Calculated properties

According to r²SCAN+U, NiFeF$_{6}$ (P4/mmm) has an atomic volume of 13.6 Å³ per atom. According to HSE, ordered Na$_{0.5}$Li$_{0.5}$AuS$_{2}$ (C2/m) has an atomic volume of 21.3 Å³ per atom. At the r²SCAN level, double perovskite Ca$_{2}$ScSbO$_{6}$ shows an atomic volume of 12.2 Å³ per atom. According to r²SCAN+U, Na2MnFeO4 (P2/m) has an atomic volume of 10.7 Å³ per atom. According to r²SCAN, Hf2Ni2Sn (P3m1) has an atomic volume of 17.7 Å³ per atom. At the r²SCAN+U level, NiFe$_{2}$O$_{4}$ (Ima2) shows an atomic volume of 10.8 Å³ per atom. At the GGA-PBE level, CsRbSe (F$\bar{4}$3m) shows an atomic volume of 48.1 Å³ per atom. At the GGA-PBE level, LaAlSi2 (P-3m1) shows an atomic volume of 21.8 Å³ per atom. When it is measured, the volume is 21.80 Å³/atom (diffraction).